PBE+D3(BJ) run on InAlAsSb [P3m1, No. 156] finished: energy of formation = -0.2 eV/atom
SCAN run on TaNbC2 [R-3m, No. 166] (remark: doubtful: it includes the strain energy of another functional's geometry) finished: energy relative to the P-3m1 structure = -0.97 meV/atom
GGA-PBE run on ZrWTaC3 [P3m1, No. 156], on the lattice of TiWTaC3 finished: calculated band gap = 0.0 eV
GGA-PBEsol run on beta-silicon nitride [P6_3/m, No. 176], started as P63/m finished: density = 3.179 g/cm³, mean distance to the nearest neighbour = 1.736 Å, lattice constant a = 7.625 Å, lattice constant c = 2.910 Å, shortest distance from Si to another atom = 1.733 Å; vs experiment: density 3.2 g/cm³ (β, whisker), a = 7.608, c = 2.911 Å (β (hP14))
GGA-PBE run on Cd4SeTe3 [Cm] finished: mean electron mass = 0.05 m_e
GGA-PBEsol run on half-Heusler HfCoBi (remark: doubtful) finished: hole mass (harmonic mean over directions) = 0.405 m_e
rSCAN run on Ti3MoS2Se6 [P3m1, No. 156], on the lattice of W3MoS2Se6 finished: calculated band gap = 0.0 eV
GW (G0W0@PBE) run on SnGeO4 [Cmmm, No. 65], +0.5% biaxial strain in the (001) plane finished: calculated band gap = 2.6 eV
PET-OMat-S (machine-learned potential) run on ZnHfF6 [Fm-3m] finished: volume = 17 Å³/atom
MACE-MPA-0 (machine-learned potential) run on cadmium metastannate [C2/m, No. 12], +2% biaxial strain in the (001) plane finished: energy relative to the unstrained cell = 5.817 meV/atom, mean in-plane stress, positive in tension = 3.329 GPa
LDA run on 2H delafossite copper indium oxide finished: volume = 13 Å³/atom; vs experiment: CuInO2 (R-3m): volume 13.60 Å³/atom (diffraction)
LDA run on TaTiCo6 [P4/mmm] (remark: doubtful) finished: net moment = 0.0 μB/atom